Calculated properties

ordered Mg₃As₁.₅P₀.₅ (P3̄m1) by r²SCAN+rVV10 -> modulus of rigidity (G) 29 GPa, Young's modulus 74 GPa
PbS₃Zr (Pnma) by HSE06 -> calculated minimum direct band gap 1.65 eV
MnOs (Pm3̄m) by r²SCAN (remark: the magnetic order is undecided) -> largest atomic magnetic moment 3.27 Bohr magnetons, magnetic polarization J 1.31 T, magnitude of the spin polarization at the Fermi level 81 %
CuO₆Ta₂ (P2₁/c) by r²SCAN+U -> bulk modulus K 189 GPa
CsYCuTe3 (Cmcm) by optB86b-vdW -> volume 34 A^3/atom
beta-Ga2Se3 (Cc) by HSE06 -> calculated minimum direct band gap 2.14 eV, calculated band gap including spin-orbit coupling 2.08 eV [experiment: band gap 2.28 eV (optical absorption edge), band gap 2.04 eV (β, 77 K, indirect, electroabsorption)]
orthorhombic-I HfO₂, temperature: 300 by Boltzmann equation in the hybrid HSE06 -> average κL at 300 K (HSE06, BTE) 14.64 W/m·K, κL along the lowest-κ direction at 300 K (HSE06, BTE) 13.49 W/m·K, κph anisotropy ratio (max/min, 300 K, HSE06-BTE) 1.16, average fractional linewidth Γ/ω at T = 300 K from the HSE06 phonon BTE 1.41 %, relative coherence contribution to the lattice thermal conductivity at 300 K (BTE, HSE06) 3.52 % [experiment: HfO2 (monoclinic, P21/c): thermal conductivity 1.14 W/(m K)]
Al₂CaO₄ (P6₃mc) by r²SCAN, of the electrons alone, at long wavelengths -> optical birefringence 0.047, optical refractive index 1.478 [experiment: Al2CaO4 (P21/c): size of the birefringence 0.02 (single crystal, at 589 nm), refractive index 1.643 (at 589 nm, single value)]
Cu₃La₃Sb₄ (I4̄3d) by r²SCAN -> LTC in the direction of easiest heat flow at 300 K from the phonon Boltzmann equation at the r2SCAN level 2.65 W/m·K
FOY (C2/c) by r²SCAN -> net magnetization 0.0 Bohr magnetons per atom
ordered SnTe₀.₂S₀.₈ (Cmc2₁), temperature: 300 by derived from AMSET without the carriers' screening of phonons (r²SCAN's bands fitted to HSE06's, with spin-orbit coupling), and from the phonons' Boltzmann equation (r²SCAN+rVV10) -> figure of merit zT at 600 K and optimal hole doping, with κl scaled from its 300 K value 0.55
Cl₄MgNaRb (P2₁/c) by r²SCAN -> volume 25 A^3/atom
Ga₂Mn₂S₅ (P3̄m1) by r²SCAN+rVV10 -> volume 20 A^3/atom
FeMn₃Y₂ (R3̄m), (011̄2)-oriented surface by r²SCAN -> work function φ 3.3 eV
BCuSe₂ (P4̄m2), (112)-oriented surface by r²SCAN -> surface energy γ 0.1 J/m^2
Al₃BC (P3m1) by r²SCAN -> calculated band gap 0.0 eV
SbScTe (P4/nmm), (001)-oriented surface by r²SCAN+rVV10 -> surface energy γ 0.6 J/m^2
CrB-type VB (Cmcm), spin-orbit: if heavy by r²SCAN with the coupling to phonons -> r2SCAN electronic specific heat coefficient γ, including any spin-orbit correction 1.63 mJ/(mol K²)
Mg₁₃S₆Se₇ (R3̄) by HSE06 -> calculated band gap 3.1 eV
MgNiO₇P₂ (P1) by r²SCAN+U (remark: the magnetic order is undecided) -> net magnetization 0.1 Bohr magnetons per atom
La₆O₂₆Sr₂₁ (Fm3̄m) by r²SCAN (remark: only rough, in a semimetal) -> second-largest principal plasma energy ħω_p as a fraction of the largest 1
Pt₂Ta (Cmcm) by revTPSS -> calculated density 19.98 g/cm^3, density of states at the Fermi level 0.43 per eV per atom
SnGeSeS (Pmc21) by HSE06 -> calculated band gap 1.4 eV
GeN₂Zn (P4̄m2) by HSEsol -> calculated band gap 2.6 eV [experiment: GeN2Zn (orthorhombic, Pna21): band gap 3.3 eV (direct)]